| compound | symmetry | case | theory | remark | result | measured |
|---|---|---|---|---|---|---|
| NbSeS | P3m1 | - | GFN1-xTB (tight binding) | - | near-Fermi-level density of states (DOS, window half-width ≈ 0.4 eV) 0.990 states/eV per atom; energy relative to the P-3m1 ordering with 25% unlike pairs -34.67 meV atom⁻¹ | - |
| ordered Cs0.5Rb0.5MgBi | P4mm | - | QSGW | - | calculated minimum direct energy gap 1.374 eV | - |
| Zr6NiIn2 | P-62m | - | GGA-PBEsol | - | volume 20.9 Å3/atom | - |
| HfGeO4 | Cm | - | PBEsol+U | - | electron effective mass 0.51 m₀ | - |
| Sn2Cr3Te8 | C2/m | - | MACE-MPA-0 (machine-learned potential) | - | volume 30.3 Å3/atom | - |
| ordered Cd0.125Hg0.375Zn0.5Se | P3m1 | - | HSE06 | - | volume 26.2 Å3/atom | - |
| Ba2ZnWO6 | Fm-3m | - | PET-OMAD-S (machine-learned potential) | - | volume 13.3 Å3/atom | volume = 13.37 Å³/atom (diffraction) |
| FePt3Ni2 | Cmmm | - | EAM (force field) | - | bulk modulus B 212 GPa | - |
| ScNaS2O8 | C2/m | - | r²SCAN | - | ΔEf -2.21 eV atom⁻¹ | - |
| VTe | Cmcm | on the lattice of VSe | vdW-DF-cx | - | magnetization M 0.00 μ_B/atom | - |
| rubidium bromide | R3m | using the RbCl cell parameters | LDA | - | hole conductivity effective mass (directional harmonic mean) 0.931 m₀ | - |
| elemental phosphorus | R-3m | uniaxial strain ∥ [0001]: -1.2% | LDA | - | energy relative to the unstrained structure 0.304 meV atom⁻¹; uniaxial stress (+ tensile, − compressive) -0.379 GPa | - |
| K2Ti4O9 | C2/m | -2.4% uniaxial strain along [010] | r²SCAN | doubtful: the k-points may have missed a band edge, or a crossing of bands | electron effective mass 2.29 m₀ | - |
| ZrGeO4 | P4/nbm | +2% biaxial strain in the (001) plane, other dimensions held | GGA-PBEsol | - | electron effective mass 1.11 m₀ | - |
| Ti8Cd | I4/mmm | - | r²SCAN | doubtful: the average over energy may be far from the value at the Fermi level itself, and can even change the other way | near-Fermi-level density of states (DOS, window half-width ≈ 0.2 eV) 1.178 states/eV per atom | - |
| TaTe2 | Pa-3 | - | r2SCAN+rVV10 | - | ΔEf 0.01 eV atom⁻¹ | - |